{"formula": "Tl2TeI6", "sg": "P2_1/c, No. 14", "xc": "rev-vdW-DF2", "volume [Å³ per atom]": 40, "measured": "volume = 40.12 Å³/atom (diffraction)"}